Simulation summary

r2SCAN+rVV10 predicts that tetragonal In$_{2}$GeSe (I$\bar{4}$2d, no. 122) (T = 600 K) has a cubic forces at classical thermal displacements percent of harmonic of 28, a four phonon percent of heat carrying phonons scattering of 29 and a tunnelling percent of conductivity of 5.

HSE06+SOC gives monoclinic mercury tin sulfide (HgSnS) (P2$_{1}$/m, no. 11) a undoped Seebeck coefficient with scattering by density of states (300 K) of 31 μV/K, a undoped Seebeck coefficient with scattering by density of states (600 K) of 42 μV/K and a undoped Seebeck coefficient with scattering by density of states (900 K) of 44 μV/K.

DFT-HSE06 gives B1 ErAs a undoped carriers of each sign (300 K) of 2.7e+20 per cm³, a undoped carriers of each sign (600 K) of 2.9e+20 per cm³ and a undoped carriers of each sign (900 K) of 3.1e+20 per cm³.

r2SCAN+rVV10 gives orthorhombic scandium indium telluride (ScInTe$_{3}$) (Cmc2$_{1}$, no. 36) (T = 300 K) a lattice thermal conductivity of 2.5 W/(m K), an isotopically pure lattice thermal conductivity of 2.6 W/(m K), a lattice thermal conductivity in 100 nm grains of 1.6 W/(m K), a lattice thermal diffusivity of 2.1 mm²/s, an isochoric heat capacity of 1.21 MJ/(m³ K) and a heat capacity weighted anharmonic linewidth percent of frequency of 1.7.

DFT-r2SCAN gives 3R-CaSi2 (R-3m) a resistivity at 300 K (a) of 50 μΩ cm and a resistivity at 300 K (c) of 32 μΩ cm. When it is measured, the resistivity is 33.2 μΩ cm (3-layer polytype, polycrystal, 273 K).

r2SCAN+rVV10 gives Tl2CdGeTe4 (I-42m) (remark: without LO-TO splitting) a top optical phonon of 220 cm-1.

DFT-r2SCAN predicts that SrAg2SiSe2S2 (C2) (remark: signs depend on the cell's orientation) has a Pockels coefficient (r43) of -2.72 pm/V, a Pockels coefficient (r32) of -2.45 pm/V, a Pockels coefficient (r12) of 2.04 pm/V, a Pockels coefficient (r61) of 2.03 pm/V, a Pockels coefficient (r41) of 0.80 pm/V and a Pockels coefficient (r63) of -0.76 pm/V.

HSE06+SOC gives CuPt-type In$_{0.5}$Ga$_{0.5}$As a undoped Seebeck coefficient (300 K) of -468 μV/K, a undoped Seebeck coefficient (600 K) of -256 μV/K and a undoped Seebeck coefficient (900 K) of -172 μV/K.

DFT-r2SCAN predicts that monoclinic Ca$_{2}$TeO$_{5}$ (C2/c, no. 15) (T = 300 K) has a frequency below which heat is carried in 100 nm grains (50%) of 83 cm-1 and a frequency below which heat is carried in 100 nm grains (90%) of 317 cm-1.

DFT-r2SCAN gives trigonal Zn$_{2}$Sr$_{2}$O$_{2}$TeSe (P3m1, no. 156) a nearest neighbours (Zn–O) of 1.89 Å, a nearest neighbours (Sr–O) of 2.45 Å, a nearest neighbours (Zn–Se) of 2.53 Å and a nearest neighbours (Zn–Te) of 2.63 Å.

r2SCAN+SOC gives holes in Ni2In-type CaH2 (P63/mmc) a Seebeck coefficient at 900 K (doping 1e+18 per cm³) of 520 μV/K, a Seebeck coefficient at 900 K (doping 1e+19 per cm³) of 328 μV/K and a Seebeck coefficient at 900 K (doping 1e+20 per cm³) of 144 μV/K.

DFT-r2SCAN gives cubic manganese iron boride (Mn$_{2}$Fe$_{21}$B$_{6}$) (Fm$\bar{3}$m, no. 225) a rms displacement along one axis at 298 K (Mn) of 0.080 Å, a rms displacement along one axis at 298 K (Fe) of 0.069 Å and a rms displacement along one axis at 298 K (B) of 0.075 Å.